First-principles data

Q: What does PBE+D4 give for a sheet of As4S3Se3 (+1% biaxial strain in its plane) (remark: doubtful)?
A: The electron affinity (EA) is 4.48 eV.

Q: What does r2SCAN give for Hf2TiSe6 (space group Immm) (remark: doubtful: it includes the strain energy of another functional's geometry)?
A: The formation energy per atom is -1.01 eV/atom.

Task: estimate the PBEsol result for B2NAs (space group R3m) (on the lattice of B2NP).
Answer: avg. NN distance rNN 1.660 Å and As-site bond length averaged over the 4 nearest neighbours 1.910 Å

Q: What does PBEsol give for Li6PtPb2 (space group P-62m)?
A: The average DOS within approximately ±0.2 eV of the Fermi level is 0.239 states/eV per atom.

Task: estimate the r2SCAN+SOC result for ordered W0.25Mo0.75N (space group P63mc).
Answer: average DOS within approximately ±0.4 eV of the Fermi level 0.369 states/eV per atom

Task: estimate the r2SCAN result for ordered LiTa0.5Nb0.5O3 (space group R3) (remark: doubtful).
Answer: electron band mass 3.10 m0

Q: What does r2SCAN+D3(BJ) give for Cd2AsI (space group R3m)?
A: The mean atomic volume is 32.9 A^3/atom.

Q: What does PET-OMat-S (machine-learned potential) give for ordered Sc0.375In0.25Al0.375N (space group C2/m)?
A: The formation energy per atom is -1.01 eV/atom.

Q: What does PBE give for Ba4OBr6 (space group P63mc) (-1.5% uniaxial strain parallel to [0001])?
A: The lattice parameter a is 10.55 Å, the c is 7.956 Å, the ρ is 4.520 g/cc, the avg. NN distance rNN is 2.987 Å, the shortest bond length from O to its first coordination sphere is 2.553 Å and the d_max from O to its first coordination shell is 2.575 Å.
Measurements on unstrained Ba4OBr6 (P63mc) find a = 10.301 Å (single crystal, 173 K, single-crystal X-ray diffraction).

Task: estimate the PBEsol result for rhodochrosite (MnCO3) (biaxially strained by +1% in the (10-10) plane).
Answer: mean atomic volume 10.1 A^3/atom
Experiment gives unstrained MnCO3 (R-3c) a volume of 10.28 Å³/atom (diffraction).

Q: What does GW (G0W0 from PBE) give for zinc-blende CdTe (space group F-43m) (+1% biaxial strain in the (110) plane)?
A: The calculated bandgap is 1.35 eV.
As measured, unstrained CdTe (zincblende, F-43m) has a band gap of 1.49 eV (298 K, direct).

Task: estimate the PW91 result for hexagonal ZnSe.
Answer: calculated bandgap 1.18 eV
When ZnSe (P63mc) is measured, the band gap is 2.8 eV (wurtzite, 300 K, direct).